First-principles data

Within LC-ωPBE, InNaSe2 (space group R-3m, #166) (r2SCAN-optimized structure) is found to have a calculated bandgap energy of 6.25 eV.
AgGeYb (space group P-62m, #189) was studied in rev-vdW-DF2, where its polycrystalline shear modulus G equals 33.6 GPa, its polycrystalline elastic modulus E equals 87.6 GPa, its Poisson coefficient ν in the isotropic approximation equals 0.302, its C11 equals 109 GPa, its C12 equals 48.2 GPa and its C13 equals 62.4 GPa. In the lab, it shows a C11 of 61.8 GPa (ZrNiAl type, single crystal, 4.2 K, ultrasonic phase comparison).
ilmenite-type BiNaO3 was studied in revTPSS, where its lattice parameter along the a axis equals 5.625 Å and its lattice parameter c equals 16.174 Å. In the lab, it shows a = 5.567, c = 15.989 Å (ilmenite, powder neutron diffraction).
orthorhombic CuGeO3 was studied in HSE06 (remark: of the electrons alone, at long wavelengths), where its optical refractive index equals 1.78 and its linear birefringence equals 0.203.
Within PBE0, L12 Al3Sc is found to have an E_f of -0.50 eV per atom. Experimentally, Al3Sc (Pm-3m) has a formation enthalpy of -174 kJ/mol (L12 ordered cubic, 300 K).
FeSi-type MnSi was studied in PET-OMat (a learned potential that was trained on PBE), at its own relaxed structure and not DFT's, where its E_f equals -0.45 eV per atom. Experimentally, MnSi (P213) has a formation enthalpy of -60.7 kJ/mol, or -0.315 eV/atom (298 K).
B6K (space group Pm-3m, #221) was studied in HSE06, where its atomic volume equals 10.6 Å3/atom.
Within PBE, AlB2-type B2Mg (space group P6/mmm, #191) is found to have a bulk modulus K of 148 GPa. As measured, it has a bulk modulus of 143.9 GPa (ceramic, resonant ultrasound spectroscopy).
fcc Ca (space group Fm-3m) was studied in vdW-DF-cx, where its C33 equals 22.3 GPa, its C44 equals 13.2 GPa and its C66 equals 13.2 GPa. When it is measured, the C44 is 16.3 GPa (fcc, single crystal, 295 K).
antifluorite Li2O was studied in LDA, where its atomic volume equals 7.6 Å3/atom. Measurements on it find a volume of 8.23 Å³/atom (diffraction).
chalcopyrite AgInTe2 (cell and ions relaxed in r2SCAN+rVV10) was studied in G0W0@r²SCAN, where its calculated Eg^dir equals 1.05 eV. When it is measured, the smallest direct gap is 1.12 eV (300 K, absorption).
Al3O12Sc2Y3 (space group Ia-3d, #230) was studied in PBE+D3, where its atomic volume equals 11.7 Å3/atom. Experimentally, Al3O12Sc2Y3 (Ia-3d) has a volume of 11.55 Å³/atom (diffraction).
Within rev-vdW-DF2, monoclinic KClO3 (space group P21/m) is found to have an E_f of -0.83 eV per atom. Experiment gives it a formation enthalpy of -397.7 kJ/mol (298.15 K, National Bureau of Standards evaluation of thermochemical measurements).
Within PET-OMat, Reuss's bound at 300 K, on a structure that the potential relaxed and DFT didn't, magnesite (MgCO3) (space group R-3c) is found to have a bulk modulus K of 91 GPa. Experiment gives it a bulk modulus of 112 GPa (calcite type, acoustic measurement).
Within QSGW, ordered In0.5Al0.5P (space group I-42d, #122) (r2SCAN-optimized structure) is found to have a calculated bandgap energy of 2.80 eV. As measured, In0.5Al0.5P (zincblende random alloy, F-43m) has a smallest direct gap of 2.6 eV (film, low-temperature optical absorption).
Within r²SCAN+D3, LaPt (space group Cmcm, #63) is found to have an atomic volume of 24.8 Å3/atom.